Calculated properties

Crystal	Space group	System	Functional	Remark	Result	lab value
pyrite-type O$_2$Si	No. 205	under 1.5 GPa pressure	vdW-DF3-opt1	without LO-TO splitting	highest zone-center phonon frequency 808 cm-1	O2Si (rutile (stishovite), P42/mnm) at ambient pressure: highest zone-centre phonon = 967 cm⁻¹ (Raman scattering)
In$_2$NiPd$_3$	No. 164	-	PET-OMat-S (machine-learned potential)	-	elastic constant C11 176.9 GPa; elastic constant C12 117.3 GPa; elastic constant C13 76.21 GPa; elastic constant C33 227.9 GPa; elastic constant C44 13.16 GPa	-
Ti2Pt	I4/mmm	-	PET-OMAD-S (machine-learned potential)	-	elastic constant C44 99.13 GPa; Poisson's ratio (Hill average) 0.299; longitudinal speed of sound in a polycrystal 4.923 km/s; transverse speed of sound in a polycrystal 2.634 km/s; elastic Debye temperature 352.0 K	-
BaSrAg2As2	P-3m1	-	r2SCAN	-	elastic constant C33 70.69 GPa; elastic constant C44 29.69 GPa; Poisson's ratio (Hill average) 0.235; longitudinal speed of sound in a polycrystal 3.985 km/s; transverse speed of sound in a polycrystal 2.344 km/s; elastic Debye temperature 260.0 K	-
Sc5Co4Ni	P4/mmm	-	rMS-RPBEl	-	density of states within about 0.2 eV of the Fermi level 0.429 states/eV per atom; spin polarisation near the Fermi level 29.40 %; largest spin moment on one atom 1.004 μB	-
Ba$_2$PdSr$_3$	No. 71	-2.4% equibiaxial strain in (001)	r2SCAN	-	volume 49.5 Å³/atom	-
Ga$_2$N$_3$Sc	No. 36	-	LDA	doubtful: it includes the strain energy of another functional's geometry	formation energy -1.33 eV/atom	-
beta-WB	Cmcm	-1.2% uniaxial strain along [010]	PET-OMat-S (machine-learned potential)	without LO-TO splitting	highest zone-center phonon frequency 593 cm-1	-
Mo$_6$PtRh	No. 200	-	vdW-DF-C09	-	density of states within about 0.2 eV of the Fermi level 1.176 states/eV per atom	-
Ag$_3$La$_2$Zn	No. 8	-	vdW-DF2	doubtful	density of states within about 0.2 eV of the Fermi level 0.897 states/eV per atom	-
ordered Ga$_{0.5}$Al$_{2.5}$N$_2$P	No. 156	under 3 GPa pressure	PBEsol	without LO-TO splitting	highest zone-center phonon frequency 723 cm-1	-
α-AgGaO$_2$	No. 166	-3% strain applied along the [1-100] axis	r2SCAN	-	calculated smallest direct gap 2.218 eV	unstrained AgGaO2 (β, cristobalite structure, Pna21): band gap = 2.18 eV
Na$_3$S$_3$SeV	No. 160	with the lattice vectors of Ag$_3$VS$_3$Se	HSE06	-	lowest optical phonon at the zone centre (negative if imaginary) -98.20 cm⁻¹	-
Na2CdGeSeS3	Cm	-	PBEsol	-	bulk modulus 31 GPa	-
SbSc$_2$Se	No. 123	-	MACE-MPA-0 (machine-learned potential)	-	volume 23.2 Å³/atom	-
fcc Cu	-	-	PBEsol	-	density of states within about 0.2 eV of the Fermi level 0.296 states/eV per atom; mean Fermi velocity 10.96 10⁵ m/s; shear modulus (Hill average) 58.55 GPa; Young's modulus (Hill average) 157.0 GPa; elastic constant C11 204.3 GPa; elastic constant C12 144.6 GPa	shear modulus = 45 GPa (291 K), Young's modulus = 120 GPa (293 K, soft), C11 = 168.4 GPa (single crystal, 300 K, adiabatic), C12 = 122.1 GPa (single crystal, 298 K)